First-principles data

Within PBEsol, clausthalite (lead monoselenide) (+1% biaxial strain in the (111) plane) is found to have a cell parameter a of 6.122 Å, a density of 8.288 g/cc, a mean nearest-neighbour distance of 3.061 Å, a shortest Se–X distance (X in the first shell) of 3.061 Å, a maximum distance from Se to its first-shell neighbors of 3.061 Å and a strain component in the direction normal to (111) of -1.092 %. In experiments on unstrained PbSe (Fm-3m), the density is 8.15 g/cm³ (300 K). In experiments on unstrained PbSe (rock salt, Fm-3m), a = 6.097 Å (1.2 K, neutron powder diffraction). HfO2 [P42/nmc] (+2% biaxial strain in the (001) plane) was studied in PBE, where its strain component in the direction normal to (001) equals -0.699 %. monoclinic NaHTeO4 [P21/c] was studied in MACE-MPA-0 (machine-learned potential), where its lowest optical phonon frequency at Γ (imaginary shown as negative) equals 39.28 cm^-1. hexagonal SnPt2Li [P63/mmc] (+1.5% biaxial strain in the (0001) plane) was studied in PBE (remark: doubtful), where its density of states N(E) averaged over approximately EF ± 0.2 eV equals 0.402 states/eV per atom and its total energy per atom referenced to zero strain equals 5.248 meV atom⁻¹. L12 Pd3La [Pm-3m] (-1% biaxial strain in the (001) plane) was studied in PBEsol, where its mean Fermi velocity ⟨vF⟩ equals 7.396 10⁵ m/s, its total energy per atom referenced to zero strain equals 2.227 meV atom⁻¹ and its mean biaxial stress (tension positive) equals -2.015 GPa. orthorhombic ordered Sc0.6In0.2Al0.2N [Imm2] (-1.5% biaxial strain in the (001) plane) was studied in PBE, where its average volume per atom equals 11 Å³ per atom. Li2IrOsO6 [R3] was studied in PET-OMat-S (machine-learned potential) (remark: without LO-TO splitting), where its highest Γ-point phonon frequency equals 686 cm^-1. Within PET-OMAD-S (machine-learned potential), monoclinic Al4ScYN6 [Cm] is found to have an isotropic shear modulus μ (Hill approximation) of 77.02 GPa, a VRH-averaged elastic modulus E of 200.9 GPa, a Poisson's ratio νH in the Hill approximation of 0.304, a longitudinal sound velocity vl (polycrystalline) of 8.515 km/s, an aggregate shear-wave velocity VS of 4.517 km/s and a Debye temperature from elastic constants of 657.5 K. Within r²SCAN, Li2GeMoO6 [R-3] (at 8 GPa) is found to have a cell parameter a of 4.924 Å, a c of 12.95 Å, a density of 5.102 g/cc, a mean nearest-neighbour distance of 1.879 Å, a shortest Mo–X distance (X in the first shell) of 1.899 Å and a maximum distance from Mo to its first-shell neighbors of 1.899 Å. delafossite copper aluminum dioxide [R-3m] was studied in rigid-ion Morse (force field), where its average volume per atom equals 10 Å³ per atom. When CuAlO2 (R-3m) is measured, the volume is 10.04 Å³/atom (diffraction). cubic Ru4EuP12 [Im-3] was studied in MACE-MPA-0 (machine-learned potential) (remark: without LO-TO splitting), where its highest Γ-point phonon frequency equals 408 cm^-1. TaRuIrCo [Pmmm] was studied in r²SCAN, where its formation energy from the elements equals -0.4 eV/atom. wurtzite GaN [P63mc] (started as wurtzite) was studied in PBE+D3(BJ), where its calculated lowest direct bandgap equals 1.847 eV. Experimentally, GaN (P63mc) has a band gap of 3.4 eV (wurtzite, at Γ). Within MACE-MPA-0 (machine-learned potential), trigonal Al6N3P2As [P3m1] is found to have a formation energy from the elements of -0.7 eV/atom. orthorhombic bismuth indate [Pnma] (+2% biaxial strain in the (001) plane) was studied in PBE, where its average volume per atom equals 15 Å³ per atom. Experimentally, unstrained BiInO3 (Pnma) has a volume of 13.99 Å³/atom (diffraction). rhombohedral ordered In0.4Al0.6P0.4As0.6 [R3m] (-1.5% biaxial strain in the (11-20) plane, other dimensions held) was studied in PBEsol, where its me* equals 0.35 mₑ. Within r²SCAN+rVV10, rhombohedral ordered Sn0.4Si0.6C [R3m] is found to have a calculated E_gap of 0.0 eV. Within LDA, cubic indium(II) telluride [Fm-3m] (+0.5% biaxial strain in the (001) plane) is found to have a lowest optical phonon frequency at Γ (imaginary shown as negative) of 87.21 cm^-1. hexagonal SbVSe4 [P-6m2] (+1% biaxial strain in the (0001) plane) was studied in PBE+D3(BJ), where its cell parameter a equals 3.503 Å, its c equals 12.74 Å, its density equals 5.993 g/cc, its mean nearest-neighbour distance equals 2.661 Å, its shortest Se–X distance (X in the first shell) equals 2.542 Å and its maximum distance from Se to its first-shell neighbors equals 2.780 Å. Within SevenNet-0 (machine-learned potential), monoclinic FeNi3 [C2/m] is found to have a formation energy from the elements of 0.0 eV/atom. Within PBE, AgAl [P-6m2] (-2% biaxial strain in the (0001) plane) is found to have a calculated E_gap of 0.0 eV. Within PBE+D3(BJ), SnSbF [P-6m2] is found to have a density of states N(E) averaged over approximately EF ± 0.2 eV of 0.476 states/eV per atom and a mean Fermi velocity ⟨vF⟩ of 6.984 10⁵ m/s. Within EAM (force field), Co5PtNi4 [P3m1] is found to have a single-crystal elastic constant C44 of 59.03 GPa, a Poisson's ratio νH in the Hill approximation of 0.340, a longitudinal sound velocity vl (polycrystalline) of 4.990 km/s, an aggregate shear-wave velocity VS of 2.458 km/s and a Debye temperature from elastic constants of 365.2 K. rhombohedral TiHf4CN4 [R3m] (-1.5% biaxial strain in the (0001) plane) was studied in PBEsol, where its cell parameter a equals 3.118 Å, its c equals 38.94 Å, its density equals 12.61 g/cc, its mean nearest-neighbour distance equals 2.207 Å, its shortest Hf–X distance (X in the first shell) equals 2.211 Å and its maximum distance from Hf to its first-shell neighbors equals 2.265 Å.